Calculated properties

| Formula | Symmetry | Case | observed | Functional | Remark | Computed smallest direct gap [eV] |
|---|---|---|---|---|---|---|
| GaBAs2 | P-4m2 | - | - | DFT-PBEsol | - | 0.180 |
| C | Fd-3m, cubic | - | smallest direct gap 7.12 eV (diamond, onset of direct absorption, natural diamond, optical absorption) | GW (G0W0@PBE) | - | 7.385 |
| KF | Fm-3m | at 5 GPa | KF (Fm-3m) at ambient pressure: band gap 11.0 eV | DFT-HSE06 | - | 9.052 |
| YGaN2 | P3m1 | -2.25% biaxial strain in the (11-20) plane, other dimensions held | - | HSE06@PBE | - | 2.358 |
| cubic InP | F-43m, cubic | -0.75% biaxial strain in the (111) plane | unstrained InP (sphalerite, F-43m): band gap 1.3 eV | GW (G0W0@PBEsol) | - | 1.199 |
| RbO3Cl | R3m | - | - | GW (G0W0@PBE) | doubtful: the step to a band edge, which was taken from another method's bands, may not hold here | 8.725 |
| RuSe2 | Pnnm, orthorhombic | on the lattice of FeSe2 | - | DFT (LDA) | - | 1.153 |
| CuGaS2 | R-3m, rhombohedral | - | CuGaS2 (chalcopyrite, I-42d): band gap 2.4 eV (300 K) | WC | - | 1.365 |
| antifluorite Li2Te | Fm-3m, cubic | - | - | r2SCANh | - | 4.371 |
| CdAs2O6 | P-31m, trigonal | +2.25% uniaxial strain along [0001] | - | DFT-PBEsol | - | 2.409 |
| rock-salt RbBr | Fm-3m | - | band gap 7.2 eV | HSE06@PBE | - | 5.474 |
| rock-salt LiCl | Fm-3m, cubic | at 2.5 GPa | LiCl (NaCl structure, Fm-3m) at ambient pressure: band gap 9.5 eV (approximate value) | DFT-HSE06 | - | 8.380 |
| MgAl2GeN4 | I-4, tetragonal | - | - | HSE06@PBE | - | 4.385 |
| cubic Li2S | - | +1.5% shear strain between [110] and [001] | - | GW (G0W0@PBE) | - | 6.038 |
| c-BP | - | at 6 GPa | BP (F-43m): smallest direct gap 4.25 eV (film, photo- and electroreflectance) | GW (G0W0@PBE) | - | 4.324 |
| chalcopyrite LiGaTe2 | - | - | band gap 2.41 eV (chalcopyrite, single crystal, 298 K) | PBE0 | - | 3.241 |